DFT results

intermetallic UAuSn (P6_3/mmc); PBEsol; electronic DOS in a window of about ±0.4 eV centered on the Fermi energy 1.528 states/eV per atom; spin polarization around the Fermi energy 44.85 %; largest local spin magnetic moment μ_spin 2.521 Bohr magnetons [observed: UAuSn (alloy, P63/mmc): ordered moment 1.1 μB (for U, neutron powder diffraction)]